Calculated properties

| compound | symmetry | system | observed | theory | remark | result |
|---|---|---|---|---|---|---|
| V4AlB5 | Amm2 | at 1.5 GPa | - | r²SCAN | - | unit-cell edge length a 2.950 Å; unit cell dimension b 3.011 Å; lattice parameter c 21.25 Å; ρ 5.013 g/cm³; mean nearest-neighbor separation 2.027 Å; shortest V–neighbor distance in the first coordination shell 2.161 Å |
| ilmenite-type LiNbO3 | R-3 | +0.75% uniaxial strain along [1-100] | - | mBEEF | doubtful | harmonic average of the effective mass of holes over crystal directions 1.844 mₑ |
| RuZn7 | Fm-3m | -1% uniaxial strain along [001] | - | r²SCAN | - | ρ 8.450 g/cm³; mean nearest-neighbor separation 2.681 Å; shortest Ru–neighbor distance in the first coordination shell 2.681 Å; maximum distance from Ru to its first-shell neighbors 2.700 Å; average lateral strain 0.382 % |
| KAlO2 | Pbca | +1.6% biaxial strain in the (001) plane | - | GGA-PBEsol | - | total energy per atom referenced to zero strain 2.135 meV per atom; mean biaxial stress (tension positive) 1.483 GPa |
| SrRh2SiGe | I4mm | - | - | r²SCAN | - | formation enthalpy -0.92 eV/atom |
| Cu3TeO3F3 | R3 | - | - | SevenNet-0 (machine-learned potential) | without LO-TO splitting | top zone-centre optical mode 496 1/cm |
| Ag4Sn | C2/m | - | - | MACE-MPA-0 (machine-learned potential) | doubtful | lowest zone-center optical phonon frequency (negative if imaginary) 70.29 1/cm |
| Na3Cu3P2S8 | P1 | - | - | PET-OMat-S (machine-learned potential) | without LO-TO splitting | top zone-centre optical mode 519 1/cm |
| Ba2Pd2TeSeO12 | C2 | - | - | GGA-PBEsol | - | calculated band gap 1.61 eV |
| Br | I4/mmm | - | - | vdW-DF2 | - | calculated band gap 0.00 eV |
| ZrSeTe | P21/m | at 8 GPa | - | DFT-LDA | - | calculated band gap 0.00 eV |
| L12 TiPd3 | Pm-3m | - | - | PBEsol+DMFT | - | largest persistent d-electron local moment in the paramagnet 0.198 μB; maximum instantaneous local moment of a d shell 1.602 μB; m*/m_band 1.220 |
| Ir7Hg | Fm-3m | - | - | HSE | - | calculated band gap 0.00 eV |
| GaAlSe2 | P-6m2 | -3% biaxial strain in the (0001) plane | - | rev-vdW-DF2 | - | electron effective mass 0.56 mₑ |
| Co15AgSn4 | P4/mmm | - | - | PET-OMat-S (machine-learned potential) | - | average volume per atom 13.0 Å³ per atom |
| C3H20N4O10 | Fmm2 | at 1 GPa | C3H20N4O10 (Fmm2) at ambient pressure: volume = 8.10 Å³/atom (diffraction) | rVV10 | - | average volume per atom 7.8 Å³ per atom |
| ZrTiPd2Si4 | Pm | -0.75% biaxial strain in the (001) plane | - | r2SCAN+rVV10 | - | DOS within ~0.2 eV of E_F 0.388 states/eV per atom |
| C4H9AsO4S | Pc | - | - | rVV10 | - | calculated band gap 3.66 eV |
| Rb2TlPO4 | Imm2 | - | - | GGA-PBEsol | without LO-TO splitting | top zone-centre optical mode 984 1/cm |
| TiNbCd8 | P4/m | - | - | GGA-PBEsol | doubtful | DOS within ~0.2 eV of E_F 1.001 states/eV per atom; spin polarization near the Fermi level 39.10 %; largest atomic spin magnetic moment 1.217 μB |
| Hf2ReRh | P4/mmm | - | - | r²SCAN | doubtful | mean Fermi velocity ⟨v_F⟩ 4.872 10⁵ m/s |
| Au2CuSn | Fm-3m | - | - | DFT-LDA | - | DOS within ~0.2 eV of E_F 0.269 states/eV per atom; mean Fermi velocity ⟨v_F⟩ 8.874 10⁵ m/s |
| Ti5Fe4Au | P4/mmm | - | - | optB86b-vdW | - | DOS within ~0.2 eV of E_F 0.515 states/eV per atom |
| Cd5HgS3Te3 | Cm | - | - | r²SCAN | - | formation enthalpy -0.57 eV/atom |
| LiZrPdTl | P-43m | - | - | WC | doubtful: it includes the strain energy of another functional's geometry | formation enthalpy -0.39 eV/atom |
| In3Ga4P6As | Cm | - | - | GGA-PBEsol | - | calculated direct band gap 0.893 eV |
| Ga6SbN2As5 | Cm | - | - | B1WC | - | calculated band gap 0.68 eV |
| Ca5Cd4Al | P4/mmm | - | - | HSE | - | average volume per atom 28.2 Å³ per atom |
| RuZn | Pm-3m | - | - | vdW-DF-cx+SOC | - | DOS within ~0.2 eV of E_F 1.367 states/eV per atom; largest atomic spin magnetic moment 0.571 μB; highest atom-resolved orbital moment m_L in absolute value 0.054 μB |
| CoNi4Pd3 | Cmmm | - | - | HSE | - | average volume per atom 13.2 Å³ per atom |
| Li3SbO4 | C2/m | - | - | MACE-MPA-0+D3(BJ) (machine-learned potential) | without LO-TO splitting | top zone-centre optical mode 679 1/cm |
| V2Al | I4/mmm | - | - | AM05 | - | average volume per atom 13.9 Å³ per atom |